Computed values

[r²SCAN+rVV10] CsCl-type thallium(I) iodide (Pm-3m, cubic): cell volume per atom = 36.7 A^3/atom; vs experiment: volume = 36.99 Å³/atom (diffraction)
[r²SCAN] Y2Ga3Si (Pmm2, orthorhombic): cell volume per atom = 20.2 A^3/atom
[r²SCAN] Zr2TaB6 (11-21) (P6/mmm, hexagonal): adsorption energy of intact H2 (r²SCAN) = -0.41 eV
[r²SCAN+rVV10] Sc9In3N2 (P-3m1): formation energy per atom = -1.02 eV atom⁻¹
[r²SCAN] CsBe4(BO3)3 (110) (Pnma, orthorhombic): γ_surf = 0.96 J m⁻²
[r²SCAN+U] Y2Mo4O15 (P21/c): net spin moment = 0.00 μB/atom
[r²SCAN+rVV10] Pr2Au5Zn5 (Pmmm): mass density = 11.72 g/cm3, ΔE vs. competing phases = 11 meV per atom, D(E_F) = 0.48 per eV per atom
[r²SCAN] MgSc6S8 (11-1) (P-1, triclinic): γ_surf = 0.73 J m⁻²
[r²SCAN] ThSc2Mg (P4/mmm): K_0 = 50 GPa
[r²SCAN] CuTl2As (Cmcm): net spin moment = 0.00 μB/atom
[r²SCAN] HfZr2O (021) (C2/c, monoclinic): γ_surf = 1.86 J m⁻²
[r²SCAN] cadmium polonide (CdPo) (F-43m, cubic): surface energy of the most stable (001) termination = 0.254 J m⁻²
[the study of a defect (r²SCAN, against HSE06's band edges, with one trapped carrier's self-interaction removed)] MgZnO2 (P3m1), Na on Mg's site: mid-gap defect formation energy in the most favourable chemical-potential limit = 0.76 eV
[r²SCAN] Rb16Hg7MnF32 (100) (P4/mmm, tetragonal): γ_surf = 0.25 J m⁻²
[HSE06] Rb3LiNb4(PO4)8 (P1): mass density = 2.92 g/cm3, ΔE vs. competing phases = 9 meV per atom
[r²SCAN+rVV10, for its lowest face] HfSn (P213, cubic): specific surface energy = 1.41 J m⁻², workfunction ϕ = 4.53 eV
[r²SCAN] ZnMo2O4 (010) (Ima2, orthorhombic): γ_surf = 1.34 J m⁻²
[r²SCAN] Y8CN3 (0001) (R-3m, rhombohedral): γ_surf = 0.95 J m⁻²
[r²SCAN+rVV10] Y4Cd3In (R-3m) (remark: 56% if the elements aren't told apart): Wulff area ratio A_{hkl}/A_total for the dominant form = 28 %
[r²SCAN+rVV10] kesterite-type Ag2ZnGeSe4 (102): γ_surf = 0.53 J m⁻²
[r²SCAN, without spin-orbit coupling, over all directions] SrGaAsO (P63mc, hexagonal): CBM effective mass = 0.14 m₀
[r²SCAN] Sc4GeS2 (Cmcm, orthorhombic): elastic shear modulus = 52 GPa, Young's modulus E = 133 GPa
[r²SCAN+rVV10] BaPd2Ga (Pnma, orthorhombic): cell volume per atom = 21.3 A^3/atom
[r²SCAN+rVV10] ruthenium(VIII) oxide (RuO4) (P-43n, cubic), (100) slab: γ_surf = 0.18 J m⁻²
[r²SCANh] Ba15CaTe8O40 (P1, triclinic): computed E_gap = 4.28 eV
[the study of a defect (r²SCAN, against HSE06's band edges)] Y2HfO5 (Cmcm, orthorhombic), copper interstitial: mid-gap defect formation energy in the most favourable chemical-potential limit = 0.90 eV, mid-gap formation enthalpy ΔH_f of the Cu interstitial (Δμ_Cu = 0 relative to the element) = 0.90 eV
[r²SCAN] YBCO-124 (Ba2YCu4O8): elongation ratio of the Wulff shape = 1.17, flatness of the Wulff polyhedron = 1.01, ⟨γ⟩_Wulff = 0.931 J m⁻², formation energy of a 5-nanometer particle = -1.798 eV atom⁻¹, equilibrium morphology sphericity = 0.94
[HSE06] LaSnSbO6 (P312, trigonal): cell volume per atom = 14.2 A^3/atom
[r²SCAN] InGaO3 II: net spin moment = 0.00 μB/atom
[HSE06] silver ditungstate (Ag2W2O7) (P-1, triclinic): computed E_gap = 3.69 eV
[r²SCAN] monoclinic iron germanide, dilute Au solute: dilute heat of solution of Au = 0.25 eV, enthalpy of solution of Au at saturation = 0.25 eV, relaxation volume of the Au solute = 4.7 Å3
[r²SCAN] Lu2MgSe4 (Fd-3m): mass density = 6.08 g/cm3, ΔE vs. competing phases = -8 meV per atom, crystal binding energy relative to isolated atoms = 4.85 eV atom⁻¹